K4Ge4As2SbP (Cm) was studied in PBEsol, where its volume equals 27.4 Å³/atom.
Experiment gives ZrRh (Pm-3m) a volume of 17.24 Å³/atom (diffraction). ZrRh (Cmmm) was studied in MACE-MPA-0 (machine-learned potential), where its volume equals 18.0 Å³/atom.
Within PBEsol, TaCu2Pd (Pmmn) is found to have a volume of 13.7 Å³/atom.
Within LDA, MnNiSe2 (P-4m2) is found to have a volume of 17.2 Å³/atom.
SiGeS4 (Pc) (2:2 superlattice) was studied in PET-OMat-S (machine-learned potential), where its volume equals 24.4 Å³/atom.
Within PBEsol, HfTi2N (Cmc21) is found to have a volume of 14.5 Å³/atom.
As measured, MoN (P63mc) has a volume of 10.01 Å³/atom (diffraction). Within AM05, WC-type MoN (P-6m2) is found to have a volume of 9.9 Å³/atom.
Ag2SnAs2 (P-3m1) was studied in PBEsol, where its volume equals 21.0 Å³/atom.
In the lab, HgIn2S4 (Fd-3m) shows a volume of 22.57 Å³/atom (diffraction). HgIn2S4 (I-4) was studied in PET-OMat-S (machine-learned potential), where its volume equals 27.2 Å³/atom.
Within PET-OMat-S (machine-learned potential), TiNbPt2Si2 (P21/c) (2:2 superlattice) is found to have a volume of 15.2 Å³/atom.
Within HSE06, RhBiS (P213) is found to have a volume of 19.2 Å³/atom.
FeIr4ZnGa2 (P4/mmm) was studied in r2SCAN, where its volume equals 13.6 Å³/atom.
Pt2AuZn (P4/mmm) was studied in PET-MAD-S 1.6 (machine-learned potential), where its volume equals 15.4 Å³/atom.
In the lab, Mo (Im-3m) shows a volume of 15.57 Å³/atom (diffraction). Within PBEsol, omega-Mo is found to have a volume of 15.6 Å³/atom.
Within r2SCAN, VCrN (P31m) (1:1 superlattice) is found to have a volume of 9.9 Å³/atom.
Within PBEsol, Ti2CrWMn2 (P4mm) (1:1 superlattice) is found to have a volume of 13.0 Å³/atom.